First-principles data

* orthorhombic NbVS4 (Pmmn, no. 59): r2SCAN+rVV10 G-modulus 30 GPa, Young modulus 74 GPa
* trigonal Rb3Sb2Br9 (P-3m1, no. 164): HSEsol formation energy -1.2 eV atom⁻¹
* NbNSe (Pmmn): r2SCAN+rVV10 G-modulus 36 GPa, Young modulus 89 GPa
* TaVI6 (Fdd2): DFT (r2SCAN) G-modulus 5 GPa, Young modulus 13 GPa
* orthorhombic ThMnSi2 (Cmcm, no. 63): DFT (r2SCAN) theoretical density 7.72 g cm⁻³, formation energy ΔEcp relative to the most competing phases 5 meV atom⁻¹, cohesive energy of the solid 5.25 eV atom⁻¹, N(EF) 0.60 per eV per atom
* orthorhombic NbCo3P2 (Pmmn, no. 59): r2SCAN+rVV10 theoretical density 7.92 g cm⁻³, formation energy ΔEcp relative to the most competing phases -8 meV atom⁻¹, cohesive energy of the solid 5.52 eV atom⁻¹, N(EF) 0.38 per eV per atom
* Sc2Co2In (P4/mbm), (201) surface: DFT (r2SCAN) vacuum work function 3.6 eV
* orthorhombic magnesium heptaboride (Imma, no. 74): DFT (r2SCAN) net spin moment 0.0 μB per atom
* monoclinic Cu2Zn2MnSnO6 (Pm, no. 6): r2SCAN+U formation energy -1.5 eV atom⁻¹
* monoclinic RhSiSb (P21, no. 4): r2SCAN+rVV10 calculated bandgap 0.0 eV
* Fe2Ru4AlGe (R-3m): DFT (r2SCAN) theoretical density 9.71 g cm⁻³, formation energy ΔEcp relative to the most competing phases -7 meV atom⁻¹, cohesive energy of the solid 5.57 eV atom⁻¹, N(EF) 0.73 per eV per atom
* rhombohedral KScTe2 (10-14) surface (R-3m, no. 166): r2SCAN+rVV10 specific surface energy 0.4 J/m²
* LuCuO3 (P6122), (10-11) surface: r2SCAN+U (remark: may be polar) specific surface energy 1.1 J/m²
* rhombohedral bismuth trioxide (R-3m, no. 166): DFT (r2SCAN) theoretical density 8.93 g cm⁻³, formation energy ΔEcp relative to the most competing phases 295 meV atom⁻¹, cohesive energy of the solid 3.61 eV atom⁻¹; vs expt.: Bi2O3 (P21/c): cohesive energy = 1735.6 kJ/mol (298 K, enthalpy of atomisation at 298.15 K); Bi2O3 (α (bismite), P21/c): density = 9.371 g/cm³ (X-ray)
* monoclinic Sc4As2S3 (P21/m, no. 11): r2SCAN+rVV10 net spin moment 0.0 μB per atom
* CrRu (Pmma), double counting: fixed, bands: r2scan, kelvin: 600: r2SCAN+DMFT at 600 K with a fixed double counting, paramagnetic paramagnetic DMFT band gap 0.0 eV, DMFT mass enhancement 1.30, DMFT Sommerfeld coefficient Cel/T per formula unit 9.3 mJ/(mol K²), largest long-lived local moment along one axis in paramagnetic DMFT 0.50 Bohr magnetons, largest equal-time local moment ⟨m_z²⟩^(1/2) from dynamical mean-field theory (DMFT) 2.07 Bohr magnetons
* ZnScO (P3): DFT (r2SCAN) theoretical density 4.99 g cm⁻³, formation energy ΔEcp relative to the most competing phases 100 meV atom⁻¹, cohesive energy of the solid 4.98 eV atom⁻¹, N(EF) 0.25 per eV per atom
* triclinic VMoF8 (P-1, no. 2): r2SCAN+U+rVV10 (remark: the magnetic order is undecided) maximum local moment m_max 1.53 Bohr magnetons, magnetic polarization J 0.25 T, energy of the lowest non-ferromagnetic order relative to the ferromagnetic state 0.0 meV per magnetic atom
* rhombohedral barium silicofluoride (R-3m, no. 166): hybrid DFT (HSE06) calculated lowest direct bandgap 10.17 eV
* trigonal In5Al7O18 (P-31m, no. 162): hybrid DFT (HSE06) net spin moment 0.0 μB per atom
* tetragonal ZrNbMoN5 (P4mm, no. 99): DFT (r2SCAN) formation energy -0.9 eV atom⁻¹
* orthorhombic TaIr (Pmma, no. 51): r2SCAN+rVV10 mean atomic volume 16 Å^3/atom; vs expt.: volume = 15.47 Å³/atom (diffraction)
* TaCO4 (C2/m): r2SCAN+rVV10 formation energy -2.2 eV atom⁻¹
* tetragonal silver difluoride (P41212, no. 92): DFT (r2SCAN) maximum local moment m_max 0.51 Bohr magnetons, magnetic polarization J 0.00 T, energy of the lowest non-ferromagnetic order relative to the ferromagnetic state -28 meV per magnetic atom; vs expt.: AgF2 (Pbca): ordered moment = 0.7 μB (powder, for Ag, neutron diffraction)
* ZrTiN2 (P4/mmm): DFT (r2SCAN) G-modulus 172 GPa, Young modulus 427 GPa
* V2FeC2 (I4/mmm): DFT (r2SCAN) theoretical density 6.10 g cm⁻³, formation energy ΔEcp relative to the most competing phases 102 meV atom⁻¹, cohesive energy of the solid 6.23 eV atom⁻¹, N(EF) 0.53 per eV per atom
* CaBe(CO3)2 (C2): HSEsol formation energy -2.2 eV atom⁻¹
* rhombohedral Mn3O2(SO4) (R3, no. 146): r2SCAN+U G-modulus 14 GPa, Young modulus 38 GPa
* tetragonal Ti2Fe2Ir2GaGe (P-4m2, no. 115): DFT (r2SCAN) maximum local moment m_max 1.83 Bohr magnetons, magnetic polarization J 0.00 T, spin polarization ratio at the Fermi energy (absolute value) 0.00 %, energy of the lowest non-ferromagnetic order relative to the ferromagnetic state -98 meV per magnetic atom
* rhombohedral Be4AlO4N (R-3m, no. 166): hybrid DFT (HSE06) calculated bandgap 6.8 eV
* monoclinic NbMnAuSnSi (C2/m, no. 12): DFT (r2SCAN) formation energy -0.3 eV atom⁻¹
* hexagonal CaHg2O3 (P63/mcm, no. 193): DFT (r2SCAN) formation energy -1.2 eV atom⁻¹